First-principles data

We ran r2SCAN meta-GGA on TiTaAg2 in P-6m2, no. 187 and found that its volume is 17 Å³ per atom. When CaAl$_2$S$_4$ (calcium thioaluminate) in #82 is calculated with r2SCAN meta-GGA, the volume is 23 Å³ per atom. We ran optB88-vdW on AgMgPdSn in F-43m and found that its volume is 19 Å³ per atom. We ran DFT-LDA on RhCuAl2 in Fm-3m and found that its volume is 13 Å³ per atom. We ran DFT-LDA on iron pyrite (FeS$_2$) and found that its volume is 12 Å³ per atom. As measured, FeS2 (Pa-3) has a volume of 13.25 Å³/atom (295 K, diffraction). When tetragonal potassium bifluoride (at 4 GPa) is calculated with GGA-PBEsol, the volume is 12 Å³ per atom. Measurements on KHF2 (I4/mcm) at ambient pressure find a volume of 13.68 Å³/atom (diffraction). We ran DFT-LDA on hcp tin in #194 and found that its volume is 26 Å³ per atom. As measured, Sn (I41/amd) has a volume of 27.05 Å³/atom (diffraction). When Mo (molybdenum) in #229 is calculated with EAM (force field), the volume is 16 Å³ per atom. As measured, it has a volume of 15.59 Å³/atom (diffraction). When MgO in Fm-3m (-1.6% uniaxial strain along [001]) is calculated with rev-vdW-DF2, the volume is 9 Å³ per atom. Experimentally, unstrained MgO (Fm-3m) has a volume of 9.33 Å³/atom (diffraction). When RuO2 in P42/mnm (+1% biaxial strain in the (001) plane) is calculated with DFT-LDA, the volume is 10 Å³ per atom. Experimentally, unstrained RuO2 (P42/mnm) has a volume of 10.46 Å³/atom (diffraction). We ran GGA-PBE on wurtzite AlN in P63mc (at 4.5 GPa) and found that its volume is 10 Å³ per atom. In experiments on AlN (P63mc) at ambient pressure, the volume is 10.43 Å³/atom (diffraction). When CdMg2N2 in P-3m1 is calculated with PET-OMat-S (machine-learned potential), the volume is 13 Å³ per atom. When rock-salt YSe in Fm-3m is calculated with SevenNet-0 (machine-learned potential), the volume is 24 Å³ per atom. When YSe (Fm-3m) is measured, the volume is 23.19 Å³/atom (diffraction). When sphalerite zinc telluride (+0.8% biaxial strain in the (001) plane) is calculated with r2SCAN meta-GGA, the volume is 29 Å³ per atom. Measurements on unstrained ZnTe (F-43m) find a volume of 28.08 Å³/atom (diffraction). When Y2ZnCu in Fm-3m is calculated with GGA-PBE, the volume is 22 Å³ per atom. When zinc-blende mercury sulfide (at 3 GPa) is calculated with GGA-PBEsol, the volume is 24 Å³ per atom. As measured, HgS (F-43m) at ambient pressure has a volume of 25.05 Å³/atom (diffraction).